Calculated properties

Task: estimate the a learned potential, harmonic, on a structure that the potential relaxed and DFT didn't result for CuMg2SbS4 [R3m, No. 160].
Answer: lowest Γ-point optical phonon frequency from a machine-learned potential (negative if imaginary) 44 cm^-1, maximum phonon frequency at Γ from a machine-learned interatomic potential (no NAC) 361 cm^-1, lowest cell-doubling zone-boundary phonon frequency (MLIP, imaginary modes shown as negative) 22 cm^-1, most negative phonon frequency (MLIP, 0 if no imaginary modes) 0 cm^-1, maximum phonon frequency (machine-learning potential) 368 cm^-1 and average phonon frequency from a machine-learning interatomic potential 188 cm^-1

Task: estimate the r2SCAN, from the Fermi surface result for ThPd [Cmcm, No. 63].
Answer: directionally averaged Drude plasma energy 4.26 eV

Task: estimate the r2SCAN meta-GGA result for Tl2CdAs2Te5 [P3m1, No. 156].
Answer: calculated E_gap 0.41 eV

Q: What does DFT (PBEsol) give for HfTiSi [I4/mmm, No. 139]?
A: The E_f is -0.78 eV/atom.

Q: What does r2SCAN, with a core hole give for Nb2Ni3Ge [P63/mmc, No. 194] (element: Ni)?
A: The average Ni 2p3/2 binding energy (core-hole method) is 852.66 eV and the range of Ni 2p3/2 core-level binding energies across sites is 0.00 eV.

Task: estimate the r2SCAN meta-GGA result for KHgBi [F-43m, No. 216].
Answer: E_f -0.27 eV/atom

Q: What does HSE06 hybrid DFT give for Ga2(NH2)Cl4 [P1, No. 1]?
A: The calculated Eg (direct) is 4.96 eV.

Experiment gives Cs2LiScCl6 (R-3m) a volume of 27.66 Å³/atom (diffraction).
Task: estimate the r2SCAN+rVV10 result for Cs2LiScCl6 [Fm-3m, No. 225].
Answer: V/N 26.3 A^3/atom

Q: What does HSE06 hybrid DFT give for KCdP [P4/nmm, No. 129]?
A: The calculated E_gap is 1.33 eV.

Task: estimate the r2SCAN meta-GGA result for ZrCuSn [P63mc].
Answer: calculated density 8.06 g/cm^3, E_hull (compound itself excluded from the hull) 9 meV per atom, E_coh 4.71 eV/atom and total density of states (TDOS) at EF 0.39 per eV per atom

Q: What does r2SCAN meta-GGA give for LiLaAg2P2 [P-3m1]?
A: The calculated density is 6.21 g/cm^3, the E_hull (compound itself excluded from the hull) is 1 meV per atom and the E_coh is 3.81 eV/atom.

Task: estimate the Boltzmann equation in PET-MAD, on a structure that the potential relaxed and DFT didn't result for YBO3 [R-3c, No. 167] (temperature: 300, grain: 20).
Answer: mean lattice thermal conductivity κL at 300 K (BTE, machine learning potential) 6.88 W m-1 K-1, lattice thermal conductivity along the most conductive direction at 300 K from the Boltzmann transport equation with a machine-learned potential 7.27 W m-1 K-1, MLIP-BTE phonon thermal conductivity at 300 K, minimised over all directions 6.69 W m-1 K-1, κL anisotropy (max/min) at 300 K from the phonon BTE with an ML potential 1.09, directionally averaged lattice thermal conductivity κL of the isotopically pure crystal at 300 K from the phonon BTE with an ML potential 6.96 W m-1 K-1 and MLIP-BTE average phonon linewidth normalized by frequency at 300 K 1.9 %

Q: What does the Bethe-Salpeter equation (on r2SCAN's bands) give for RbLiS [P4/nmm, No. 129]?
A: The lowest singlet exciton binding energy from the Bethe–Salpeter equation is 0.388 eV, the energy offset ΔE of the lowest optically bright exciton from the lowest singlet state is 0.000 meV, the total oscillator strength of the lowest bright exciton is 2.06 per nm³, the f_osc (first bright exciton, optimal polarization) is 3.1 per nm³ and the singlet–triplet exchange splitting of the lowest exciton is 43.6 meV.

Q: What does r2SCAN meta-GGA give for Hf2(CN2)N2 [P-3m1, No. 164]?
A: The calculated density is 8.20 g/cm^3, the E_hull (compound itself excluded from the hull) is -41 meV per atom and the E_coh is 6.93 eV/atom.

Q: What does r2SCAN+rVV10 give for Rb2LuInF6 [Fm-3m]?
A: The E_f is -3.26 eV/atom.

Task: estimate the r2SCAN meta-GGA result for Rb2Pb2O3 [R-3m, No. 166].
Answer: me* 0.47 m_e

Q: What does r2SCAN+rVV10 with independent particles and HSE06's gap, where absorption reaches 1 per μm give for Rb2RhCl4F [P4/mmm] (remark: by direct transitions alone, 1.32 eV above the indirect gap)?
A: The absorption onset (α = 1 μm⁻¹) is 3.48 eV.

Task: estimate the r2SCAN meta-GGA result for Ti2VAu [P42/mmc, No. 131] (wavelength: 633, thickness: 10).
Answer: chroma in the L*a*b* color space 7, flat-surface solar absorptance 33 %, daylight transmittance at a film thickness of 10 nm 18 %, spectral bandwidth of optical hyperbolicity 0.00 eV, ΔR between polarizations at 633 nm 9 points and volume-normalized absorption cross-section of a small spherical particle in water, averaged over λ = 400–700 nm 14.7 μm² per μm³

Task: estimate the r2SCAN meta-GGA result for CsBiMo2O8 [P-3m1, No. 164].
Answer: calculated density 4.15 g/cm^3, E_hull (compound itself excluded from the hull) 29 meV per atom and E_coh 5.11 eV/atom

Q: What does GLLB-SC give for CdReCO6 [P-1, No. 2]?
A: The calculated Eg (GLLB-SC) is 4.85 eV.

Task: estimate the r2SCAN meta-GGA result for V2RuSi [F-43m, No. 216].
Answer: maximum magnetic moment on an individual atom 1.79 μ_B, saturation magnetization 0.44 T, unsigned degree of spin polarisation at EF 89 % and energy change from FM to the most stable non-FM ordering 50 meV per magnetic atom

Q: What does r2SCAN meta-GGA give for BaSbO3Se [R-3]?
A: The calculated Kane energy parameter of the lowest vertical band-to-band transition is 0.34 eV.

Q: What does DD-r2SCANH with spin-orbit coupling give for BaMgMo2O8 [P-3m1, No. 164]?
A: The energy by which the lowest direct gap exceeds the band gap with the DD-r2SCANH functional is 0.06 eV.

Q: What does r2SCAN meta-GGA give for Li2CuTaO4 [C2/c, No. 15]?
A: The calculated E_gap is 2.46 eV.

Task: estimate the r2SCAN+D4 result for Si3OCl4 [P21/m, No. 11].
Answer: E_f -1.36 eV/atom

Task: estimate the r2SCAN meta-GGA result for SrTi2SnO6 [R3m, No. 160].
Answer: V/N 12.3 A^3/atom

Q: What does r2SCAN meta-GGA give for KZnBe3F9 [P-6c2]?
A: The E_f is -3.28 eV/atom.

Task: estimate the rev-vdW-DF2 result for Hf3TcCl2 [P4mm, No. 99].
Answer: calculated density 9.79 g/cm^3, E_hull (compound itself excluded from the hull) 237 meV per atom and total density of states (TDOS) at EF 0.72 per eV per atom

Q: What does HSE06 hybrid DFT give for K2Mg(SeO3)2 [R-3m, No. 166]?
A: The calculated E_gap is 6.15 eV.

Q: What does PBEsol, at 300 K with vibrations give for Ba3Mg3CuHg2 [P-62m, No. 189]?
A: The mean atomic volume at T = 300 K from the PBEsol functional with lattice vibrations is 30.72 A^3/atom.

Task: estimate the HSE06+D3 result for PbHgS2 [P3m1, No. 156].
Answer: calculated E_gap 1.33 eV

Q: What does an optimally tuned hybrid (PBE-based, with a spin-orbit correction) give for HfSn2SeS5 [P3m1, No. 156]?
A: The calculated Eg^dir − Eg (optimally tuned hybrid) is 0.84 eV.